Calculated properties

Within PBE-D3(BJ), CFI-type SiO2 at 270 K and 2 bar is found to have a relative energy (quartz form = 0) of 9.08 kJ/mol per T.

TaSiSb in P4/nmm (compare: mixture) was studied in GGA-PBEsol, where its GGA-PBEsol bandgap E_g equals 0.00 eV.

Within r²SCAN, the (0001) surface plane of AgAlTi₂O₆ in R3̄ is found to have a surface energy γ of 0.6 J m-2.

YAl4 in Cmmm was studied in r²SCAN, where its net magnetic moment μ equals 0.0 μ_B/atom.

AcCBr in C2/m was studied in r2SCAN+rVV10, where its volume per atom equals 27 Å^3/atom.

Within r²SCAN, NdNiIn2 in Cmcm is found to have a density ρ of 8.27 g/cm^3, an energy relative to competing phases of -1 meV per atom and a density of states at the Fermi level of 0.55 per eV per atom.

Within GGA-PBE, C15 ThIr₂ is found to have a ΔE_f of -0.8 eV atom⁻¹. In experiments on ThIr2 (Fd-3m), the formation enthalpy is -234 kJ/mol, or -0.8084 eV/atom (high-temperature direct synthesis calorimetry).

Within a learned potential, on slabs that it relaxed and DFT didn't, CaAl₂Si₂ in P3̄m1 (face: (0 0 1)) is found to have an area-weighted surface energy of the Wulff shape (MLIP-relaxed slabs, no DFT relaxation) of 0.85 J m-2, an area fraction of the dominant facet family in the Wulff shape (MLIP-relaxed slabs, no DFT relaxation) of 81 %, a Wulff shape flatness (MLIP-relaxed slabs, no DFT relaxation) of 1, a Wulff shape elongation (MLIP-relaxed slabs, no DFT relaxation) of 1.06, a sphericity Ψ of the Wulff construction from slabs optimized with a machine-learned interatomic potential and not with DFT of 0.86 and a Wulff area fraction of {001} from slabs relaxed with a machine-learned potential and not with DFT of 13 %.